crystal	symmetry	system	observed	theory	remark	atomic volume [Å³ per atom]
rhombohedral SnSi$_{5}$C$_{6}$	#146	-0.8% biaxial strain in the (0001) plane	-	DFT (PBEsol)	-	11.0
cubic PdPtMg$_{2}$	#225	-1% uniaxial strain along [111]	-	EAM (force field)	-	17.7
ZrSn3O8	I-42m	-	-	DFT (PBE)	-	11.8
tetragonal SiTa	#119	-	-	SCAN	-	16.4
trigonal ordered Si$_{0.5}$Ge$_{0.5}$	#156	-	-	DFT (PBE)	-	22.0
tetragonal AlIn$_{2}$NSb$_{2}$	#119	-	-	MACE-MPA-0 (machine-learned potential)	-	26.1
15R-SiC	R3m	+1.2% biaxial strain in the (0001) plane	unstrained SiC (P3m1): volume = 10.34 Å³/atom (diffraction)	GFN1-xTB (tight binding)	-	11.5
orthorhombic AlFeF$_{5}$	#71	+1.5% uniaxial strain along [010]	unstrained AlFeF5 (Immm): volume = 11.71 Å³/atom (diffraction)	DFT (PBEsol)	-	12.0
monoclinic AlIn$_{2}$N$_{3}$	#12	-	-	DFT (PBE)	-	11.7
cubic perovskite SnCsBr$_{3}$	-	+1.6% biaxial strain in the (001) plane	-	DFT (PBEsol)	-	39.7
orthorhombic GaInSTe	#69	at 3 GPa	-	r2SCAN meta-GGA	doubtful: the k-mesh, or the interpolation on it, may be too coarse	25.2
hexagonal MoP	#187	-0.8% biaxial strain in the (0001) plane	unstrained MoP (P-6m2): volume = 14.35 Å³/atom (diffraction)	DFT (PBE)	-	14.4
InGa2Al2As5	I-4m2	+1% biaxial strain in the (001) plane	-	GFN1-xTB (tight binding)	-	23.5
Cd3MnAs2I2	P3m1	+1% uniaxial strain along [1-100]	-	DFT (PBEsol)	-	32.0
cubic WS$_{3}$	#221	-	-	DFT (PBEsol)	-	24.9
Pb2SSe	R-3m	-	-	DFT-LDA	-	26.3
orthorhombic TiHfGe$_{2}$Si$_{2}$	#22	-1.6% biaxial strain in the (010) plane	-	CHGNet 0.3.0 (machine-learned potential)	-	16.3
GeSi2O6	C222	-	-	DFT (PBEsol)	-	14.9
beta-MgCl$_{2}$	#164	-	volume = 22.68 Å³/atom (diffraction)	PET-OMat-S+D3(BJ) (machine-learned potential)	-	22.0
NiAs-type VP	P63/mmc	-	volume = 13.62 Å³/atom (diffraction)	DFT (PBE)	-	13.4
rhombohedral ZrWC$_{2}$	#166	-	-	DFT-LDA	-	11.1
AgBO2	I-42d	-	-	DFT (PBE)	-	9.5
tetragonal Sn$_{4}$PbSe$_{5}$	#139	-	-	PET-OMat-S (machine-learned potential)	-	28.3
monoclinic ordered Ge$_{0.5}$Sn$_{0.5}$O$_{2}$	#14	-	-	DFT (PBE)	-	11.1